Simulation summary

chiolite Na₅Al₃F₁₄ by HSEsol → ΔH_f -3.42 eV per atom [experiment: formation enthalpy = -7581.4 kJ/mol (chiolite, single crystal, 298.15 K, solid-electrolyte emf)]
D022 tantalum trialuminide by AM05 → length of lattice vector a 3.828 Å, cell parameter along the c axis 8.492 Å [experiment: a = 3.841, c = 8.54 Å]
divanadium carbide (V₂C) [Pbcn, orthorhombic] by revTPSS → atomic volume 10.7 Å^3/atom [experiment: volume = 10.99 Å³/atom (diffraction)]
tetragonal sodium thioantimonate [P4̄2₁c, tetragonal] by optB88-vdW → length of lattice vector a 7.128 Å, cell parameter along the c axis 7.293 Å [experiment: a = 7.163, c = 7.295 Å (tetragonal, synchrotron powder XRD)]
indium arsenide (InAs) by r²SCAN → ΔH_f -0.39 eV per atom [experiment: formation enthalpy = -57.7 kJ/mol (zincblende, 300 K)]
NbS₂Cl₂ [C2/m, monoclinic], based on the r²SCAN-rVV10 crystal structure by HSE06 with spin-orbit coupling → computed band-gap energy 2.40 eV [experiment: band gap = 1.89 eV (single crystal, 298 K, indirect, optical absorption)]
half-Heusler ZrNiSn [F-43m] by optB88-vdW → isotropic modulus of rigidity 71.9 GPa, polycrystalline Young's modulus E 181 GPa, effective isotropic Poisson ratio 0.256, c11 233 GPa, c12 68.8 GPa, c13 68.8 GPa [experiment: shear modulus = 75.1 GPa (half-Heusler, isotropic polycrystal, printed as c44, RUS), Young's modulus = 214 GPa (half-Heusler, polycrystal, RUS), Poisson's ratio = 0.262 (half-Heusler, polycrystal, PECS sintered)]
magnesiochromite (magnesium chromite) by r²SCAN → atomic volume 10.3 Å^3/atom [experiment: volume = 10.33 Å³/atom (diffraction)]
Pb₃Bi(PO₄)₃ [Cc, monoclinic] by r²SCAN+D4 → ΔH_f -2.12 eV per atom
tetragonal thallium monoselenide by optB88-vdW → longitudinal acoustic velocity (v_L) 2.33 km s⁻¹, shear sound velocity 1.25 km s⁻¹, Debye temperature T_D 133 K [experiment: Debye temperature = 180 K (tetragonal)]
γ-CuTi-type ZrAg by MS2 → ΔH_f -0.16 eV per atom
calomel (mercurous chloride) by GGA-PBE → length of lattice vector a 4.772 Å, cell parameter along the c axis 11.051 Å [experiment: a = 4.459, c = 11 Å (tetragonal)]